1. Cd1 Gd1 Pd1 (P6̄2m): r2SCAN meta-GGA magnetization M 2.50 Bohr magnetons per atom [experiment: net moment 2.43 μB/atom (give or take 0.1, in a field of 5 T, at 4.2 K, by magnetisation measurements)]
2. Ba1 Ge1 Pb1 S4 (P2₁/m): r2SCAN+rVV10 shifted to the HSE06 gap direct absorption onset at α = 1 μm⁻¹ 3.46 eV, calculated absorption onset relative to the band gap 0.28 eV, direct absorption onset at α = 10 μm⁻¹ 3.78 eV, direct-transition absorption coefficient α(589 nm) 0.00 per μm, ideal solar cell efficiency for a 0.5 μm thick absorber with direct absorption only 1.4 %
3. Hf1 Li3 Mn2 Se6 (C2/m): r2SCAN meta-GGA mean Bader atomic volume of lithium 3.9 Å^3, mean Bader atomic volume of manganese 11.8 Å^3, mean Bader atomic volume of hafnium 13.0 Å^3, mean Bader atomic volume of selenium 31.8 Å^3
4. Ba3PaV2O9 (Cm): r2SCAN+U Ba 5p PDOS per atom integrated over occupied states 5.9, band center ε_5p − E_VBM of occupied Ba states -12.27 eV, Pa 6d PDOS per atom integrated over occupied states 1.7, band center ε_6d − E_VBM of occupied Pa states -4.49 eV, Pa 5f PDOS per atom integrated over occupied states 1.6, band center ε_5f − E_VBM of occupied Pa states -3.44 eV